r²SCAN run on SrBi3 (100) [Pm-3m, cubic] finished: surface energy γ = 0.40 J/m^2
r²SCAN run on MgTa48W16 [R3m, rhombohedral], no spin finished: E_form = 0.07 eV/atom
PBEsol run on LiCr2B6 [P6/mmm, hexagonal] finished: largest site-resolved magnetic moment = 1.07 Bohr magnetons, saturation magnetic polarisation Js = 0.00 T, magnitude of the spin polarization at the Fermi level = 0.00 %, E(lowest non-FM order) − E(FM) = -55 meV per magnetic atom
r2SCAN+rVV10 run on Ca2In (101) [Pnma, orthorhombic] finished: surface energy γ = 0.81 J/m^2
PBEsol run on ZrPtSi [Pnma, orthorhombic] finished: K0 = 201 GPa
DD-RSH-CAM with spin-orbit coupling run on orthorhombic-I HfO2 finished: theoretical DD-RSH-CAM minimum direct gap minus fundamental gap = 0.17 eV
an optimally tuned hybrid with spin-orbit coupling run on Ba2P2S6 [P21/c, monoclinic] finished: theoretical energy band gap = 5.12 eV; vs lab value: band gap 4.3 eV (powder, 295 K, UV-vis diffuse reflectance)
r²SCAN run on TiRh3Zn2 [Cmmm, orthorhombic] finished: E_form = -0.74 eV/atom